PBE0 run on Li2Mg(CO3)2 [P-3] finished: E_f = -2.0 eV atom⁻¹
r2SCAN run on Li3Ni2Si2 [R-3m], NM calculation finished: E_f = -0.4 eV atom⁻¹
r2SCAN run on FeIrF6 [R-3] finished: E_f = -2.1 eV atom⁻¹
PBE run on rhombohedral Bi2Se3 finished: E_f = -0.4 eV atom⁻¹; vs experiment: formation enthalpy -139 kJ/mol (at 298 K, by electromotive force measurements)